Pb2Nb2O7 (space group Fd-3m, cubic), -2.4% equibiaxial strain in (001); HSE06@PBE; calculated bandgap 2.38 eV
Sr2HfPbO6 (space group Fm-3m, cubic); PBE; calculated bandgap 2.35 eV
1T-SnSe2, +2% biaxial (0001) strain at constant perpendicular cell length; HSE06@PBE; calculated bandgap 0.90 eV [experiment: unstrained SnSe2 (P-3m1): band gap 1.2 eV (300 K, optical absorption)]
GeSi2N4 (space group Pm, monoclinic), P = 5 GPa; HSE06@PBE; calculated bandgap 5.25 eV
Ir2Cu (space group I4/mmm, tetragonal); RPBE; calculated bandgap 0.00 eV
Be4TeO7 (space group F-43m), -0.5% biaxial strain in the (111) plane; PBE; calculated bandgap 1.20 eV
YScGaN3 (space group P3m1, trigonal), under uniaxial strain of +2% in the [11-20] direction; HSE06; calculated bandgap 1.85 eV
K3InCl6 (space group Fm-3m, cubic), P = 4.5 GPa; HSE06@PBE; calculated bandgap 5.74 eV
AgGaSeS (space group I212121, orthorhombic), -3% equibiaxial strain in (001); PBE0@PBE; calculated bandgap 2.52 eV [experiment: AgGaSeS (alloy, I-42d): band gap 2.33 eV (nanostructure, UV-vis absorption edge extrapolation)]
V2SSe3 (space group P3m1, trigonal); HSE06; calculated bandgap 0.00 eV
SnSrZr2O6 (space group Amm2, orthorhombic); HSE06@PBE; calculated bandgap 4.41 eV
1T-HfSe2 (space group P-3m1), +4.5% shear strain between [11-20] and [0001]; GW (G₀W₀@PBE); calculated bandgap 0.88 eV [experiment: unstrained HfSe2 (P-3m1): band gap 1.0 eV (295 K, scanning tunnelling spectroscopy)]
Sn9Pb3O16 (space group C222); SCAN; calculated bandgap 0.41 eV
AgAu2Sn (space group Pmm2, orthorhombic), under uniaxial strain of +1.2% in the [010] direction; PBEsol; calculated bandgap 0.00 eV
TiCuW2 (space group R3m, rhombohedral); PBE; calculated bandgap 0.00 eV
PdNi (space group R-3m, rhombohedral), +0.75% equibiaxial strain in (0001); PBE; calculated bandgap 0.00 eV
CdZnSSe (space group P3m1, trigonal), +1.5% biaxial (0001) strain at constant perpendicular cell length; HSE06@PBE; calculated bandgap 1.62 eV [experiment: Cd0.5Zn0.5S0.5Se0.5 (wurtzite, P63mc): band gap 2.45 eV (film, 300 K, optical transmission)]
BaCaHf2O6 (space group P4/mmm, tetragonal), at the lattice parameters of BaSrHf2O6; vdW-DF-cx; calculated bandgap 3.50 eV
KLiSO (space group P3m1, trigonal); HSE06; calculated bandgap 1.89 eV
CrWN2 (space group R-3m); HSE06 (remark: not the ground state); calculated bandgap 0.00 eV
Cd5Zn2S7 (space group R3m, rhombohedral); r2SCAN; calculated bandgap 1.69 eV
SrGeCO (space group P3m1, trigonal); HSE06; calculated bandgap 1.93 eV
Pd3Co5Si8 (space group Cm), +3% uniaxial strain along [100]; PBEsol; calculated bandgap 0.00 eV
HfZrCN (space group Cm), -0.8% uniaxial strain along [100]; LDA; calculated bandgap 0.00 eV
rutile HfO2, initially in the rutile phase; PBE; calculated bandgap 3.79 eV [experiment: HfO2 (phase not stated): band gap 5.6 eV]
Pb3HfTi2O9 (space group Cmmm, orthorhombic), P = 6 GPa; r2SCAN; calculated bandgap 2.43 eV
Cd2SeTe (space group P-4m2, tetragonal), -0.8% equibiaxial strain in (001); HSE06@PBE; calculated bandgap 1.20 eV
InAlSb2 (space group P3m1); PBE; calculated bandgap 0.47 eV
SrCa2F6 (space group P-3m1, trigonal), -3.6% equibiaxial strain in (0001); HSE06@PBE; calculated bandgap 9.45 eV
MgAl (space group P4/mmm, tetragonal); PBE; calculated bandgap 0.00 eV [experiment: MgAl (phase not stated): band gap 0 eV (metallic, no gap)]
YbMg2SbBi (space group P3m1), -2.25% uniaxial strain along [0001]; PBE (remark: doubtful; 4f levels left out); calculated bandgap 0.46 eV
2H-CuAlO2 (space group P63/mmc, hexagonal), -3.6% equibiaxial strain in (0001); HSE06+D3(BJ); calculated bandgap 3.36 eV